Simulation summary

When As4 Fe2 Hf1 Ni2 Zr7 (#8) is calculated with DFT-HSE06 (remark: doubtful: it includes the strain energy of another functional's geometry), the energy of mixing from Zr4FeNiAs2 and Hf4FeNiAs2 in the Pm structure is -3.655 meV/atom. We ran r2SCAN+SOC on Al8 Ca1 Mg3 (#156) and found that its density of states within about 0.4 eV of the Fermi level is 0.409 states/eV per atom. When a Cd dopant on a Sb site (site 2 of 2) in Ca1 Sb1 (#189) (sublattice concentration 1/18) is calculated with r2SCAN+D3(BJ), the calculated gap between filled and empty levels is 0.000 eV. We ran DFT-HSE06 on a Pb dopant on a Ga site in Ga1 Ir1 Sc1 (#62) (sublattice concentration 1/8) and found that its density of states within about 0.4 eV of the Fermi level is 0.394 states/eV per atom. When Pd5 Pt1(100) surface (#12) (film 6.7 angstroms in thickness) is calculated with optPBE-vdW (remark: doubtful: it includes the strain energy of another functional's geometry), the surface energy is 1.52 J/m2. We ran r2SCAN+SOC on Ge1 Ir3(101) surface (#140) (film 4.4 angstroms in thickness) (remark: doubtful: it includes the strain energy of another functional's geometry) and found that its surface energy is 1.95 J/m2. When a Br dopant on a B site in τ-Co₂₀Al₃B₆ (sublattice concentration 1/6) is calculated with DFT-PBEsol (remark: doubtful), the net spin moment of the cell is 15.85 μB. We ran r2SCAN+D3(BJ)-ATM+SOC on Ba1 Rh6 Si4 (#187) and found that its density of states within about 0.4 eV of the Fermi level is 0.343 states/eV per atom. We ran v2-sregTM on the (100) surface of CsPO2H2 (Pnma) (12.7 Å film) and found that its calculated band gap is 5.08 eV. We ran DFT-HSE06 on a neutral Cu vacancy in MgYNiCu (F-43m) (32-atom cell) and found that its density of states within about 0.4 eV of the Fermi level is 0.546 states/eV per atom. When As3 Be1 Mg1 P1 Si2 (#1) is calculated with DFT-HSE06, the mean electron effective mass is 0.36 m_e. We ran DFT-PBEsol on a (100) slab of Ni2 Sb1 Zr2 (with a thickness of about 10 Å, orientation given in the ordered crystal's own axes) and found that its density of states within about 0.2 eV of the Fermi level is 0.670 states/eV per atom. We ran HISS on a neutral vacancy on the Ga sublattice (site 1 of 5) in Al3 Ga5 P8 (#8) (32-atom simulation cell) (remark: doubtful: the moment doesn't fit the electron count, so bands are partly filled on this k-mesh) and found that its calculated widest gap near the Fermi level is 1.121 eV, its calculated gap between filled and empty levels is 0.000 eV, its net spin moment of the cell is 1.5 μB and its largest spin moment on one atom is 0.438 μB. When a 2D form of Hf1 Se1 Te1 (#12) (2 ML) is calculated with HSE06+D3(BJ), the calculated smallest direct gap is 0.663 eV. We ran DFT-PBEsol on YNiSiN (P4/nmm) and found that its density of states within about 0.2 eV of the Fermi level is 0.356 states/eV per atom, its shear modulus (Hill average) is 81.29 GPa, its Young's modulus (Hill average) is 209.3 GPa, its elastic constant C11 is 214.6 GPa, its elastic constant C12 is 126.9 GPa and its elastic constant C13 is 120.6 GPa. When Ba4 I4 Te1(010) surface (#12) (film 7.3 angstroms in thickness) is calculated with DFT-HSE06, the calculated band gap is 0.00 eV. We ran DFT-r2SCAN on the (100) surface of CaIrCoSi2 (I-4m2) (7.9 Å film) and found that its density of states within about 0.2 eV of the Fermi level is 0.489 states/eV per atom. We ran DFT-PBEsol on Ga3 Ni1 Rh2 (#123) and found that its density of states within about 0.2 eV of the Fermi level is 0.505 states/eV per atom, its shear modulus (Hill average) is 45.42 GPa, its Young's modulus (Hill average) is 126.5 GPa, its elastic constant C11 is 241.9 GPa, its elastic constant C12 is 150.4 GPa and its elastic constant C13 is 190.9 GPa. When a Te dopant on an As site (site 4 of 4) in As4 Ga3 In3 Sb2 (#6) (sublattice concentration 1/8) is calculated with r2SCAN+SOC (remark: doubtful: it includes the strain energy of another functional's geometry), the substitution energy is 0.43 eV. We ran GW (G0W0@r2SCAN) on a Nb dopant on a Si site (site 2 of 2) in alpha-Si₃N₄ (sublattice concentration 1/24) and found that its calculated widest gap near the Fermi level is 2.719 eV and its calculated gap between filled and empty levels is 1.974 eV. When undoped Si3N4 (P31c) is measured, the optical gap is 5.6 eV (powder, diffuse reflectance edge). When Cu3 Ni8(100) surface (#12) (film 11.3 angstroms in thickness) is calculated with DFT-r2SCAN, the density of states within about 0.2 eV of the Fermi level is 1.065 states/eV per atom, the spin polarisation near the Fermi level is -71.52 % and the largest spin moment on one atom is 0.880 μB. When a F dopant on an O site (4-fold site) in Mo1 N2 Na4 O2 (#2) (sublattice concentration 1/8) is calculated with DFT-PBEsol (remark: doubtful: differences from other cells or methods may come from unequal k-meshes, smearings or other settings), the largest spin moment on one atom is 0.248 μB. When a neutral Hf-on-Mo antisite defect in Hf2 Mo1 Pd1 (#225) (32 atoms per supercell, pure elements as reference) is calculated with PET-MAD-S 1.6 (machine-learned potential), the formation energy is 1.56 eV. When As3 Ge1 Hf2 (#115) is calculated with optB86b-vdW, the density of states within about 0.4 eV of the Fermi level is 0.314 states/eV per atom.